Computed values

Crystal  Space group  Case  Functional  Result  observed
GaInN<sub>2</sub>  Pmn2<sub>1</sub>, No. 31  cell parameters taken from ScInN<sub>2</sub>  HSE06  computed electronic band gap 0.9 eV  In0.5Ga0.5N (alloy, wurtzite, P63mc): band gap 1.75 eV (film, 295 K, optical absorption)
CdZn<sub>4</sub>S<sub>5</sub>  R3m, No. 160  -  LDA  average volume per atom 20 Å3/atom  -
BeCdZn<sub>2</sub>S<sub>4</sub>  R3m, No. 160  -  PBEsol  bulk modulus B<sub>0</sub> 75 GPa  -
rock-salt TiC  Fm-3m  +1.5% uniaxial strain along [001]  MEAM (force field)  minimum optical phonon frequency ω<sub>min</sub> at the Γ point (imaginary modes negative) 666.9 cm-1  -
In<sub>3</sub>AsSb<sub>2</sub>  P3m1, No. 156  -  PBEsol  average volume per atom 32 Å3/atom  -
C<sub>2</sub>F<sub>6</sub>S  P2<sub>1</sub>/m, No. 11  P = 2 GPa  HSE06+D3(BJ)  average volume per atom 12 Å3/atom  -
B19 MoRh  Pmma  -  r2SCAN+rVV10  near-Fermi-level density of states (DOS, window half-width ≈ 0.2 eV) 0.759 states/eV per atom; mean Fermi speed 5.219 10⁵ m/s  -
Ca<sub>3</sub>Hf<sub>2</sub>ZrO<sub>9</sub>  Cmmm, No. 65  -  HSE06  E<sub>form</sub> -3.3 eV atom⁻¹  -
NbOsAs  F-43m, No. 216  -  HSE06  computed smallest valence-to-conduction band gap at the same k-point 2.250 eV; direction-averaged hole mass m<sub>h</sub> (harmonic mean) 0.464 mₑ  -
Be<sub>2</sub>CuGaTe<sub>4</sub>  I-42m, No. 121  -  r2SCAN  average volume per atom 25 Å3/atom  -
AuAsTe<sub>4</sub>  C2/m, No. 12  -  vdW-DF3-opt1  average volume per atom 27 Å3/atom  -
CaSi<sub>2</sub>  P6/mmm, No. 191  cell parameters taken from BaSi<sub>2</sub>  PBEsol  near-Fermi-level density of states (DOS, window half-width ≈ 0.2 eV) 0.543 states/eV per atom  -